Computed values

1. lonsdaleite Si, at 8 GPa: SCC-DFTB (tight binding) theoretical lowest direct band-gap energy E_dir 2.034 eV [experiment: Si (diamond, Fd-3m) at ambient pressure: smallest direct gap 3.4 eV (approximate)]
2. MgO: WC theoretical lowest direct band-gap energy E_dir 4.677 eV [experiment: band gap 7.7 eV (rock salt)]
3. rhombohedral GeTe, -0.75% biaxial strain in the (0001) plane: PBE0@PBE theoretical lowest direct band-gap energy E_dir 1.570 eV
4. zincblende AlP (space group #216): DFT (PBEsol) theoretical lowest direct band-gap energy E_dir 3.125 eV [experiment: smallest direct gap 3.63 eV (zincblende, at zone centre, extrapolated to 0 K)]
5. NaN3 (space group R-3m), +3% uniaxial strain along [0001], other dimensions held: DFT (PBEsol) theoretical lowest direct band-gap energy E_dir 4.304 eV
6. BN (space group #42), +1.5% biaxial strain in the (010) plane: rev-vdW-DF2 theoretical lowest direct band-gap energy E_dir 4.425 eV [experiment: BN (hexagonal (layered), P63/mmc): smallest direct gap 6.42 eV (film, 300 K, photocurrent excitation spectroscopy)]
7. Li2ZnGe (space group F-43m): HSEsol theoretical lowest direct band-gap energy E_dir 1.360 eV
8. CuLaSe2 (space group #166): HSE06 hybrid DFT theoretical lowest direct band-gap energy E_dir 3.420 eV
9. zincblende ClCu: GW (G0W0 from PBE) theoretical lowest direct band-gap energy E_dir 1.527 eV [experiment: band gap 3.31 eV]
10. CLi2N2 (space group #139), -3% biaxial strain in the (001) plane: DFT (PBEsol) theoretical lowest direct band-gap energy E_dir 3.732 eV
11. cubic BAs (space group F-43m), at 7.5 GPa: HSE06@PBE theoretical lowest direct band-gap energy E_dir 4.162 eV [experiment: BAs (zinc blende, F-43m) at ambient pressure: smallest direct gap 4.12 eV (300 K, spectroscopic ellipsometry)]
12. AlAs4Ga2In (space group #111): DFT (PBEsol) theoretical lowest direct band-gap energy E_dir 0.428 eV
13. AlInP2 (space group #156), on the lattice of GaAlP2: mBJ theoretical lowest direct band-gap energy E_dir 2.664 eV [experiment: Al0.5In0.5P (alloy, F-43m): smallest direct gap 2.61 eV (film, 6e+17 carriers per cm³, p-type cladding layer in laser structure, photoreflectance)]
14. C2HfSi (space group #160), +2.4% biaxial strain in the (0001) plane, other dimensions held: DFT (PBEsol) theoretical lowest direct band-gap energy E_dir 1.280 eV
15. K2Te (space group #225), +1% uniaxial strain along [001]: HSE06@PBE theoretical lowest direct band-gap energy E_dir 2.884 eV
16. Be2C (space group Fm-3m), +3% biaxial strain in the (001) plane, other dimensions held: GW (G0W0 from PBE) theoretical lowest direct band-gap energy E_dir 4.683 eV